Computed values

With PBE, we obtain for hexagonal TiB₂ a volume per atom of 8.6 A^3/atom. In experiments on TiB2 (P6/mmm), the volume is 8.59 Å³/atom (diffraction).
Calculations on C15 LaRu₂ with PBE yield a volume per atom of 19.1 A^3/atom. As measured, LaRu2 (Fd-3m) has a volume of 19.05 Å³/atom (diffraction).
Calculations on MgTe [Cmc21] with PET-OMAD-S (machine-learned potential) yield a volume per atom of 33.3 A^3/atom. As measured, MgTe (P63mc) has a volume of 33.00 Å³/atom (diffraction).
With PET-MAD-S 1.6 (machine-learned potential), we obtain for c-BN a volume per atom of 5.9 A^3/atom. Experimentally, BN (F-43m) has a volume of 5.91 Å³/atom (diffraction).
Calculations on L1₁-ordered PtCu with PBE yield a volume per atom of 14.0 A^3/atom.
Calculations on Li [Im3̄m] with r²SCAN yield a volume per atom of 21.0 A^3/atom. In the lab, it shows a volume of 21.61 Å³/atom (293 K, diffraction).
With MS2, we obtain for rock-salt MgS [Fm-3m] (+2% biaxial strain in the (001) plane) a volume per atom of 18.0 A^3/atom. As measured, unstrained MgS (Fm-3m) has a volume of 17.61 Å³/atom (diffraction).
Calculations on B3 ZnO (biaxial ε_∥ = +2%, (001) plane) with PBEsol yield a volume per atom of 11.9 A^3/atom. Experiment gives unstrained ZnO (P63mc) a volume of 11.90 Å³/atom (293 K, diffraction).